{"compound": "Na2MoBr6", "space_group": "R-3", "method": "r2SCAN+rVV10", "mass density [g/cm^3]": 4.041, "nearest-neighbor distance averaged over all atoms [Å]": 2.632, "length of lattice vector a [Å]": 7.033, "lattice constant c [Å]": 17.89, "mean Na-site bond distance (CN = 6) [Å]": 2.924}
{"compound": "TaNb2Au6Ga3", "space_group": "Cmmm", "method": "MACE-MPA-0 (machine-learned potential)", "Hill shear modulus [GPa]": 19.94, "Young's modulus (Voigt–Reuss–Hill average) [GPa]": 56.79, "highest zone-center phonon frequency of the computed cell [cm-1]": 173.7, "NbAu2Ga–TaAu2Ga mixing energy (P4/mmm endmembers as reference) [meV/atom]": 1.688, "VRH Poisson's ratio": 0.424, "longitudinal sound velocity vl (polycrystalline) [km/s]": 3.267}
{"compound": "MgZnGe", "space_group": "F-43m", "method": "DFT (r2SCAN)", "density of states within about 0.2 eV of the Fermi energy [states/eV per atom]": 0.146, "Drude plasma energy ħω_p averaged over directions [eV]": 3.689, "direction-averaged ρλ [10⁻¹⁶ Ω m²]": 30.35}
{"compound": "Cu4Sn2S2TeSe3", "space_group": "P1", "method": "DFT-PBEsol", "calculated energy gap [eV]": 0.00}
{"compound": "stannite Cu2HgSnSe4", "space_group": "I-42m", "method": "hybrid DFT (HSE06)", "calculated energy gap [eV]": 0.34, "measured": "band gap 0.17 eV (tetragonal)"}
{"compound": "wurtzite ZnSe", "space_group": "P63mc", "method": "DFT-PBEsol", "average κL at 300 K [W/(m·K)]": 16.82, "κL (⊥ c, 300 K) [W/(m·K)]": 16.36, "c-axis phonon thermal conductivity κph at T = 300 K [W/(m·K)]": 17.75, "orientation-averaged phonon thermal conductivity at 300 K for isotopically pure material [W/(m·K)]": 17.57, "measured": "ZnSe (F-43m): thermal conductivity 0.19 W/(cm K) (298 K), thermal conductivity 18 W/(m K) (polycrystal, CVD), thermal conductivity 18 W/(m K) (300 K, CVD material)"}
{"compound": "ordered Ge0.25Sn0.5Si0.25", "space_group": "Cm", "method": "SOGGA", "density of states within about 0.4 eV of the Fermi energy [states/eV per atom]": 0.123, "GeSi3–GeSn3 mixing energy (Cmme endmembers as reference) [meV/atom]": 65.73}
{"compound": "TiNiCuAl", "space_group": "F-43m", "system": "+1% biaxial strain in the (001) plane", "method": "SCAN+rVV10", "volume per atom [Å³ per atom]": 12.8}
{"compound": "Ca3HfZr2N6", "space_group": "C2/m", "method": "DFT-PBEsol", "bulk modulus B [GPa]": 177}
{"compound": "ZrTa3Ge2", "space_group": "I4mm", "method": "DFT-PBEsol", "formation energy per atom [eV atom⁻¹]": -0.49}
{"compound": "CaMgC2N4", "space_group": "P2/m", "method": "hybrid DFT (HSE06)", "calculated energy gap [eV]": 4.96}
{"compound": "Ni2CuSn", "space_group": "P6_3/mmc", "method": "DFT (r2SCAN)", "formation energy per atom [eV atom⁻¹]": 0.04}
{"compound": "NbSnO4", "space_group": "P2_13", "method": "CHGNet 0.3.0 (machine-learned potential)", "minimum optical phonon frequency ω_min at the Γ point (imaginary modes negative) [cm-1]": 49.66}
{"compound": "LaTaO4", "space_group": "C2/m", "method": "DFT (r2SCAN)", "remark": "without LO-TO splitting", "highest phonon wavenumber at q = 0 (without LO–TO splitting) [cm-1]": 813, "measured": "LaTaO4 (P21/c): highest zone-centre phonon 832 cm⁻¹ (polycrystal, 97.5% dense, infrared reflectivity fit)"}
{"compound": "Mn6SSe2Te3", "space_group": "Pm", "method": "MACE-MPA-0 (machine-learned potential)", "remark": "not the ground state; without LO-TO splitting", "highest phonon wavenumber at q = 0 (without LO–TO splitting) [cm-1]": 246}
{"compound": "Ca2HgO2Cl2", "space_group": "C2/m", "method": "r2SCAN-L", "volume per atom [Å³ per atom]": 20.8}
{"compound": "InAl2SbAs2", "space_group": "Cm", "method": "DFT-PBEsol", "volume per atom [Å³ per atom]": 26.5}
{"compound": "HfGe", "space_group": "Pnma", "method": "HISS", "density of states within about 0.4 eV of the Fermi energy [states/eV per atom]": 0.188}
{"compound": "YSc2Rh3Ni6", "space_group": "C2/m", "method": "PET-OMat-S (machine-learned potential)", "Hill shear modulus [GPa]": 58.03, "Young's modulus (Voigt–Reuss–Hill average) [GPa]": 153.3, "highest zone-center phonon frequency of the computed cell [cm-1]": 263.2, "ScRhNi2–YRhNi2 mixing energy (P4/mmm endmembers as reference) [meV/atom]": 7.466, "VRH Poisson's ratio": 0.321, "longitudinal sound velocity vl (polycrystalline) [km/s]": 5.160}
{"compound": "Hf4RhIn", "space_group": "P4/mmm", "system": "+1.2% biaxial strain in the (001) plane", "method": "DFT (r2SCAN)", "volume per atom [Å³ per atom]": 20.5}
{"compound": "YAgS2", "space_group": "P2/m", "method": "WC", "remark": "doubtful: it includes the strain energy of another functional's geometry", "formation energy per atom [eV atom⁻¹]": -1.37}
{"compound": "MoN", "space_group": "P63/mmc", "system": "+0.5% uniaxial strain along [0001]", "method": "DFT (r2SCAN)", "length of lattice vector a [Å]": 2.842, "lattice constant c [Å]": 11.45, "mass density [g/cm^3]": 9.120, "nearest-neighbor distance averaged over all atoms [Å]": 2.158, "minimum distance from Mo to its nearest neighbors [Å]": 2.139, "longest center-to-vertex distance in the Mo coordination polyhedron [Å]": 2.217, "measured": "unstrained MoN (hexagonal): density 9.2 g/cm³ (298 K)"}
{"compound": "LaNiCuGa", "space_group": "R3m", "system": "-3% uniaxial strain along [1-100]", "method": "MACE-MPA-0 (machine-learned potential)", "energy relative to the unstrained structure [meV/atom]": 5.306, "stress along the uniaxial loading direction (positive for tension) [GPa]": -2.998}
{"compound": "Ga4P3As", "space_group": "P-43m", "method": "DFT-PBEsol", "minimum optical phonon frequency ω_min at the Γ point (imaginary modes negative) [cm-1]": 88.56, "average κL at 300 K [W/(m·K)]": 43.98, "orientation-averaged phonon thermal conductivity at 300 K for isotopically pure material [W/(m·K)]": 45.51}
{"compound": "MgSc2Co2", "space_group": "Immm", "system": "at 1.5 GPa", "method": "hybrid DFT (HSE06)", "density of states within about 0.2 eV of the Fermi energy [states/eV per atom]": 0.381}
{"compound": "HRhS2", "space_group": "Pmn2_1", "method": "vdW-DF-cx", "formation energy per atom [eV atom⁻¹]": -0.41}
{"compound": "Rb3AuC4N4", "space_group": "R3c", "system": "on the lattice of K3AuC4N4", "method": "DFT-PBEsol", "remark": "without LO-TO splitting", "highest phonon wavenumber at q = 0 (without LO–TO splitting) [cm-1]": 2105}
{"compound": "MgZnSi2P4", "space_group": "I-4", "method": "GLLB-SC", "directional harmonic mean hole mass ⟨1/mh*⟩⁻¹ [m_e]": 0.368}
{"compound": "K2TlPO4", "space_group": "I-42m", "method": "DFT-PBEsol", "formation energy per atom [eV atom⁻¹]": -1.94}
{"compound": "CdPtSn2O6", "space_group": "Cmmm", "system": "at 3 GPa", "method": "DFT (r2SCAN)", "remark": "without LO-TO splitting", "highest phonon wavenumber at q = 0 (without LO–TO splitting) [cm-1]": 744}
{"compound": "Nb3W5", "space_group": "I-4m2", "method": "DFT (r2SCAN)", "density of states within about 0.2 eV of the Fermi energy [states/eV per atom]": 0.429}
{"compound": "SrPdAl3", "space_group": "I4mm", "system": "+3.38% shear strain between [001] and [110]", "method": "hybrid DFT (HSE06)", "remark": "without LO-TO splitting", "highest phonon wavenumber at q = 0 (without LO–TO splitting) [cm-1]": 293}